How well do first-principles methods describe K4BaGe3O9 (C2)?

Volume
- calculated, DFT (r2SCAN): 17.31 Å³/atom
- experiment: 17.34 Å³/atom (diffraction)